Simulation summary

crystal	symmetry	system	functional	remark	resistivity at 300 K [μΩ cm]	observed
cubic LuH₂	-	-	r2SCAN	-	14	resistivity = 9.3 μΩ cm (cubic fluorite, 295 K, four-probe resistivity)
bcc Rb	-	P = 4.5 GPa	PBEsol	-	7	Rb (Im-3m) at ambient pressure: resistivity = 12.5 μΩ cm (DC)
B2 PdCu	Pm-3m	-1% uniaxial strain along [110]	PBEsol	-	4	unstrained PdCu (Pm-3m): resistivity = 5.48 μΩ cm (polycrystal, 295 K, resistometry)
Al	Fm-3m	-	r2SCAN	-	2	resistivity = 2.65 μΩ cm (fcc, 300 K)
Pt	Fm-3m	-1.2% biaxial strain in the (001) plane	r2SCAN	-	10	unstrained Pt (Fm-3m): resistivity = 10.6 μΩ cm (wire)
rock salt TaC	-	+0.8% equibiaxial strain in (001)	r2SCAN	-	22	unstrained TaC (NaCl type, Fm-3m): resistivity = 30 μΩ cm
γ-TiAl	-	-1% [110] uniaxial strain	PBEsol	-	20	unstrained TiAl (phase not stated): resistivity = 48.5 μΩ cm (fused sample)
body-centered cubic Li	-	-	r2SCAN	-	10	resistivity = 8.55 μΩ cm (273 K, conductivity)
hR3-CaSi₂	-	-	r2SCAN	doubtful	43	resistivity = 33.2 μΩ cm (3-layer polytype, polycrystal, 273 K)
LaIn₃	Pm3̄m, #221	-	PBEsol	-	16	resistivity = 15.7 μΩ cm (AuCu3 type, single crystal, 300 K, four-probe dc)
WC-type NbN	-	+1% [112̄0] uniaxial strain	PBEsol	doubtful	31	unstrained NbN (phase not stated): resistivity = 78 μΩ cm
TaTiW₂	P4/mmm, #123	-	PBEsol	-	12	-